First-principles data

Formula	Space group	System	Theory	Remark	Result	measured
CO4Si	Cc, #9	-	SevenNet-l3i5 (machine-learned potential)	-	polycrystalline shear modulus in the Voigt-Reuss-Hill approximation 47.14 GPa; Hill Young's modulus E_H 104.7 GPa; Hill-averaged Poisson ratio 0.110; longitudinal acoustic velocity (polycrystalline average) 6.412 km s⁻¹; v_t (polycrystal) 4.244 km s⁻¹; Debye temperature (elastic) 621.5 K	-
lutetium sulfide LuS	P6_3/mmc, #194	-	PET-MAD-S 1.6 (machine-learned potential)	-	polycrystalline shear modulus in the Voigt-Reuss-Hill approximation 59.74 GPa; Hill Young's modulus E_H 149.9 GPa; relative energy (rocksalt phase = 0) 154.7 meV atom⁻¹	-
C4Mo3Si	P-43m, #215	-	PET-OMat-S (machine-learned potential)	-	polycrystalline shear modulus in the Voigt-Reuss-Hill approximation 44.32 GPa; Hill Young's modulus E_H 124.5 GPa; elastic modulus C11 263.0 GPa; elastic modulus C12 194.5 GPa; elastic modulus C44 52.68 GPa	-
Mn-Fe-Pd-Pt compound MnFe2Pd4Pt5	Pmm2, #25	-	SevenNet-l3i5 (machine-learned potential)	-	polycrystalline shear modulus in the Voigt-Reuss-Hill approximation 72.89 GPa; Hill Young's modulus E_H 194.2 GPa; Hill-averaged Poisson ratio 0.332; longitudinal acoustic velocity (polycrystalline average) 4.481 km s⁻¹; v_t (polycrystal) 2.245 km s⁻¹; Debye temperature (elastic) 304.0 K	-
indium gallium aluminum nitride In3GaAlN5	R3m, #160	-	PET-OMat-S (machine-learned potential)	-	polycrystalline shear modulus in the Voigt-Reuss-Hill approximation 66.72 GPa; Hill Young's modulus E_H 172.1 GPa; elastic modulus C11 234.7 GPa; elastic modulus C12 85.66 GPa; elastic modulus C13 73.21 GPa; elastic modulus C33 295.1 GPa	-
Mg3ZnO4	P2/m	-	r²SCAN	-	polycrystalline shear modulus in the Voigt-Reuss-Hill approximation 116.5 GPa; Hill Young's modulus E_H 285.5 GPa; Hill-averaged Poisson ratio 0.225; longitudinal acoustic velocity (polycrystalline average) 8.574 km s⁻¹; v_t (polycrystal) 5.108 km s⁻¹	-
magnesium copper selenide MgCuSe2	P3m1, #156	-	PET-MAD-S 1.6 (machine-learned potential)	-	polycrystalline shear modulus in the Voigt-Reuss-Hill approximation 14.64 GPa; Hill Young's modulus E_H 40.25 GPa; elastic modulus C11 70.82 GPa; elastic modulus C12 43.43 GPa; elastic modulus C13 39.85 GPa; elastic modulus C33 95.10 GPa	-
HfCd2	Fd-3m	-	CHGNet 0.3.0 (machine-learned potential)	-	polycrystalline shear modulus in the Voigt-Reuss-Hill approximation 29.23 GPa; Hill Young's modulus E_H 81.83 GPa; elastic modulus C11 170.5 GPa; elastic modulus C12 119.1 GPa; elastic modulus C44 31.84 GPa; Hill-averaged Poisson ratio 0.400	-
SeTe3Zn4	Pm, #6	-	MACE-MPA-0+D3(BJ) (machine-learned potential)	-	polycrystalline shear modulus in the Voigt-Reuss-Hill approximation 20.44 GPa; Hill Young's modulus E_H 54.31 GPa; Hill-averaged Poisson ratio 0.328; longitudinal acoustic velocity (polycrystalline average) 3.796 km s⁻¹; v_t (polycrystal) 1.919 km s⁻¹; Debye temperature (elastic) 213.4 K	-
hafnium tungsten oxide HfWO4	P4/mmm, #123	-	PET-MAD-S 1.6 (machine-learned potential)	-	polycrystalline shear modulus in the Voigt-Reuss-Hill approximation 145.5 GPa; Hill Young's modulus E_H 370.9 GPa; Hill-averaged Poisson ratio 0.275; longitudinal acoustic velocity (polycrystalline average) 6.396 km s⁻¹; v_t (polycrystal) 3.564 km s⁻¹; Debye temperature (elastic) 543.0 K	-
In2PSb	P3m1, #156	-	MACE-MPA-0 (machine-learned potential)	-	polycrystalline shear modulus in the Voigt-Reuss-Hill approximation 19.59 GPa; Hill Young's modulus E_H 51.97 GPa; elastic modulus C11 74.99 GPa; elastic modulus C12 41.28 GPa; elastic modulus C13 30.24 GPa; elastic modulus C33 95.79 GPa	-
B1 InN	-	fixed HfN cell	GGA-PBE	-	polycrystalline shear modulus in the Voigt-Reuss-Hill approximation 132.9 GPa; Hill Young's modulus E_H 341.4 GPa; elastic modulus C11 442.5 GPa; elastic modulus C12 175.6 GPa; elastic modulus C44 132.5 GPa	-
alpha-Bi2Mg3	P-3m1, #164	-	SevenNet-l3i5+D3(BJ) (machine-learned potential)	-	polycrystalline shear modulus in the Voigt-Reuss-Hill approximation 9.84 GPa; Hill Young's modulus E_H 27.58 GPa; elastic modulus C11 54.93 GPa; elastic modulus C12 43.39 GPa; elastic modulus C13 37.40 GPa; elastic modulus C33 73.46 GPa	shear modulus = 13.4 GPa (resonant ultrasound spectroscopy), Young's modulus = 36 GPa (by resonant ultrasound spectroscopy)
CGe7	Amm2, #38	-	SevenNet-l3i5 (machine-learned potential)	-	polycrystalline shear modulus in the Voigt-Reuss-Hill approximation 19.23 GPa; Hill Young's modulus E_H 52.41 GPa	-
wurtzite AlAs	P6_3mc, #186	-	PBE+D3(BJ)	-	polycrystalline shear modulus in the Voigt-Reuss-Hill approximation 38.82 GPa; Hill Young's modulus E_H 98.96 GPa; elastic modulus C11 130.7 GPa; elastic modulus C12 51.38 GPa; elastic modulus C13 35.87 GPa	AlAs (F-43m): shear modulus = 42.4 GPa, Young's modulus = 116 GPa
indium aluminum oxide InAlO3	R3c, #161	-	GGA-PBE	-	polycrystalline shear modulus in the Voigt-Reuss-Hill approximation 96.03 GPa; Hill Young's modulus E_H 241.3 GPa; elastic modulus C11 351.2 GPa; elastic modulus C12 140.0 GPa; elastic modulus C13 77.64 GPa	-
Ga4AlIn3Sb8	R3m	-	LDA	doubtful	polycrystalline shear modulus in the Voigt-Reuss-Hill approximation 19.34 GPa; Hill Young's modulus E_H 51.53 GPa; elastic modulus C11 76.03 GPa; elastic modulus C12 48.36 GPa; elastic modulus C13 28.64 GPa; elastic modulus C33 98.29 GPa	-
Co6TiSiGe5	P6mm	-	MACE-MPA-0 (machine-learned potential)	-	polycrystalline shear modulus in the Voigt-Reuss-Hill approximation 91.23 GPa; Hill Young's modulus E_H 236.0 GPa; elastic modulus C11 303.6 GPa; elastic modulus C12 127.5 GPa; elastic modulus C13 115.5 GPa; elastic modulus C33 399.6 GPa	-
hexagonal close-packed Zr	-	-	EAM (force field)	-	polycrystalline shear modulus in the Voigt-Reuss-Hill approximation 30.83 GPa; Hill Young's modulus E_H 83.64 GPa; elastic modulus C11 131.2 GPa; elastic modulus C12 83.39 GPa; elastic modulus C13 67.00 GPa; elastic modulus C33 180.2 GPa	shear modulus = 35.2 GPa (298 K), Young's modulus = 94.5 GPa (hcp, average), C11 = 143.4 GPa (hcp, single crystal, 298 K), C12 = 72.8 GPa (single crystal, ultrasonic), C13 = 65.4 GPa (hexagonal, single crystal, 298 K), C33 = 164.8 GPa (hcp, single crystal, 298 K)
niobium nitride NbN	I4_1md, #109	-	r²SCAN	-	polycrystalline shear modulus in the Voigt-Reuss-Hill approximation 244.8 GPa; Hill Young's modulus E_H 589.3 GPa; elastic modulus C11 726.1 GPa; elastic modulus C12 151.5 GPa; elastic modulus C13 146.1 GPa	NbN (phase not stated): shear modulus = 156 GPa (isotropic average), Young's modulus = 493 GPa
titanium indium nitride Ti3InN4	Pm-3m, #221	-	MACE-MPA-0 (machine-learned potential)	-	polycrystalline shear modulus in the Voigt-Reuss-Hill approximation 125.9 GPa; Hill Young's modulus E_H 323.6 GPa; elastic modulus C11 447.5 GPa; elastic modulus C12 152.0 GPa; elastic modulus C44 113.2 GPa; Hill-averaged Poisson ratio 0.285	-
AsIn4P2Sb	Cm, #8	-	MACE-MPA-0 (machine-learned potential)	-	polycrystalline shear modulus in the Voigt-Reuss-Hill approximation 21.08 GPa; Hill Young's modulus E_H 55.93 GPa	-
wurtzite CdO	P6_3mc, #186	-	CHGNet 0.3.0 (machine-learned potential)	-	polycrystalline shear modulus in the Voigt-Reuss-Hill approximation 15.74 GPa; Hill Young's modulus E_H 44.70 GPa; elastic modulus C11 111.2 GPa; elastic modulus C12 89.84 GPa; elastic modulus C13 77.49 GPa; elastic modulus C33 125.4 GPa	-
mercury zinc selenide HgZnSe2	P3m1, #156	-	PBE+D3(BJ)	doubtful	polycrystalline shear modulus in the Voigt-Reuss-Hill approximation 16.40 GPa; Hill Young's modulus E_H 44.63 GPa; elastic modulus C11 71.48 GPa; elastic modulus C12 44.21 GPa; elastic modulus C13 37.43 GPa; elastic modulus C33 101.0 GPa	-